SOGGA predicts that orthorhombic Sc<sub>2</sub>FeRuIn<sub>2</sub> (space group Amm2, #38) (uniaxially strained by +1.2% along [100]) has an average volume per atom of 17.2 A^3/atom.
DFT-PBEsol gives triclinic CuCd<sub>2</sub>As<sub>2</sub>O<sub>8</sub> (space group P-1, #2) an average volume per atom of 13.7 A^3/atom.
DFT (r2SCAN) predicts that LaTiPt2Zn (space group I-4m2) has an average volume per atom of 19.8 A^3/atom.
DFT (r2SCAN) gives rhombohedral Cs<sub>2</sub>PbSe<sub>2</sub>O<sub>8</sub> (space group R-3m, #166) an average volume per atom of 18.0 A^3/atom.
OFR2 gives tetragonal Ti<sub>2</sub>HfNbC<sub>4</sub> (space group P4mm, #99) an average volume per atom of 11.0 A^3/atom.
DFT (r2SCAN) gives tetragonal Y<sub>2</sub>ZnGeN<sub>4</sub> (space group I-4, #82) an average volume per atom of 14.5 A^3/atom.
DFT (r2SCAN) gives orthorhombic RbKPdCl<sub>4</sub> (space group Pmmm, #47) an average volume per atom of 31.0 A^3/atom.
When Ag (P63/mmc) is measured, the volume is 17.81 Å³/atom (diffraction). HSE12 predicts that hcp Ag (space group P63/mmc) has an average volume per atom of 17.8 A^3/atom.
HSE12s gives cubic MgHfPtZn (space group F-43m, #216) an average volume per atom of 17.0 A^3/atom.
PET-OMat-S (machine-learned potential) predicts that trigonal Cd<sub>3</sub>Sn<sub>3</sub>S<sub>4</sub>Se<sub>2</sub> (space group P3m1, #156) has an average volume per atom of 23.8 A^3/atom.
r²SCAN+D3(BJ)-ATM gives Ga4AlBN2As4 (space group Cm) an average volume per atom of 17.1 A^3/atom.
AM05 predicts that orthorhombic Ga<sub>3</sub>AlAsSb<sub>3</sub> (space group Pmm2, #25) has an average volume per atom of 27.3 A^3/atom.
hybrid DFT (HSE06) gives trigonal TiMoGeC<sub>3</sub> (space group P3m1, #156) (-1.6% (0001) biaxial strain) an average volume per atom of 12.3 A^3/atom.
r²SCAN-L gives monoclinic In<sub>3</sub>GaAlAs<sub>5</sub> (space group Cm, #8) an average volume per atom of 26.3 A^3/atom.
In the lab, Nb3Sb (Pm-3n) at ambient pressure shows a volume of 18.24 Å³/atom (diffraction). OFR2 gives Nb3Sb (space group Pm-3n) (at 4 GPa) an average volume per atom of 17.7 A^3/atom.
MACE-MPA-0 (machine-learned potential) gives tetragonal Rh<sub>2</sub>CuAl (space group P4/mmm, #123) an average volume per atom of 13.4 A^3/atom.
Measurements on Li5TlO4 (P42/nmc) find a volume of 10.34 Å³/atom (diffraction). DFT-PBEsol predicts that monoclinic Li<sub>5</sub>TlO<sub>4</sub> (space group P2/m, #10) has an average volume per atom of 9.7 A^3/atom.
DFT (LDA) gives rhombohedral In<sub>2</sub>Al<sub>3</sub>P<sub>2</sub>Sb<sub>3</sub> (space group R3m, #160) an average volume per atom of 26.9 A^3/atom.
r²SCAN+SOC predicts that tetragonal Ag<sub>2</sub>ZnPbTe<sub>4</sub> (space group I-42m, #121) has an average volume per atom of 33.0 A^3/atom.
MACE-MPA-0+D3(BJ) (machine-learned potential) gives tetragonal Ba<sub>2</sub>TlO<sub>3</sub>Br (space group P4/nmm, #129) an average volume per atom of 21.5 A^3/atom.
DFT (r2SCAN) predicts that tetragonal CaYPd<sub>2</sub> (space group P4/mmm, #123) has an average volume per atom of 21.7 A^3/atom.
PBEsol+U gives trigonal HgZn<sub>3</sub>STe<sub>3</sub> (space group P3m1, #156) an average volume per atom of 27.0 A^3/atom.
PET-OMAD-S (machine-learned potential) gives In5As4Sb (space group R3m) (at 0.5 GPa) an average volume per atom of 29.2 A^3/atom.
DFT-PBEsol predicts that monoclinic BaSr<sub>2</sub>NiO<sub>4</sub> (space group C2/c, #15) (external pressure of 7.5 GPa) has an average volume per atom of 14.9 A^3/atom.
In experiments on HfO2 (P21/c), the volume is 11.53 Å³/atom (diffraction). DFT (LDA) predicts that HfO2 (space group Pmn21) has an average volume per atom of 10.7 A^3/atom.
rVV10 gives ZrTi2S3Se3 (space group P3m1) an average volume per atom of 22.1 A^3/atom.
hybrid DFT (HSE06) predicts that KRb2Cu3P2 (space group R-3m) has an average volume per atom of 26.0 A^3/atom.
DFT-PBEsol predicts that monoclinic Cd<sub>2</sub>HgSeTe<sub>2</sub> (space group Cm, #8) has an average volume per atom of 32.2 A^3/atom.
As measured, Ca3NAs (Pnma) has a volume of 21.45 Å³/atom (diffraction). DFT (LDA) predicts that hexagonal Ca<sub>3</sub>NAs (space group P6<sub>3</sub>/mmc, #194) has an average volume per atom of 20.8 A^3/atom.
PET-OMAD-S (machine-learned potential) gives tetragonal Cs<sub>2</sub>HgGeSe<sub>4</sub> (space group I-42m, #121) an average volume per atom of 31.3 A^3/atom.
DFT (LDA) predicts that orthorhombic NbCuZn (space group Cmcm, #63) has an average volume per atom of 13.9 A^3/atom.
MACE-MPA-0 (machine-learned potential) predicts that orthorhombic NbWAl (space group Imma, #74) has an average volume per atom of 16.7 A^3/atom.